formula	space group	system	experimental value	method	remark	result
Pd2Ni	I4/mmm	+1% uniaxial strain along [001]	-	DFT (r2SCAN)	doubtful: the result may have an error that comes from the set-up or the analysis	softest optical mode frequency at q = 0 (negative if unstable) -55.50 cm^-1
low cristobalite (SiO2)	-	+3% uniaxial strain along [001]	unstrained SiO2 (P41212): volume 14.40 Å³/atom (338 K, diffraction)	PET-OMat-S (machine-learned potential)	-	volume per atom 16 Å^3/atom
orthorhombic TiSiC2	No. 31	-	-	DFT (r2SCAN)	-	volume per atom 12 Å^3/atom
monoclinic Bi2Te3	No. 12	-	Bi2Te3 (R-3m): formation enthalpy -78.24 kJ/mol (298 K)	r2SCAN+D3(BJ)	-	formation enthalpy -0.2 eV/atom
rhombohedral ordered Mg0.5Zn0.5Se0.5Te0.5	No. 160	+1.6% biaxial strain in the (0001) plane	-	DFT-PBEsol	without LO-TO splitting	highest-frequency Γ mode without LO–TO splitting 262 cm^-1
TaNbPt2S6Se2	Cm	-3% biaxial strain in the (001) plane	-	rVV10	-	largest Nb–ligand distance in the first coordination shell 3.060 Å; out-of-plane strain ε⊥ for the (001) orientation 1.949 %
tetragonal Zr4TiZn	No. 123	-	-	DFT (r2SCAN)	-	density of states N(E) averaged over approximately EF ± 0.2 eV 1.223 states/eV per atom
MgZn2Ge3	Cmmm	-	-	DFT (r2SCAN)	-	volume per atom 17 Å^3/atom
chalcopyrite MgSiN2	No. 122	-	MgSiN2 (Pna21): static permittivity 9.5 (powder)	DFT (r2SCAN)	-	ε(0) 8
trigonal ordered WS1.5Te0.5	No. 156	-	-	rVV10	-	calculated smallest valence-to-conduction band gap at the same k-point 0.877 eV
ZnNi2Ga	P4/mmm	-	-	hybrid DFT (HSE06)	-	volume per atom 12 Å^3/atom
tetragonal TaPd6Zn	No. 123	-	-	MACE-MPA-0 (machine-learned potential)	without LO-TO splitting	highest-frequency Γ mode without LO–TO splitting 206 cm^-1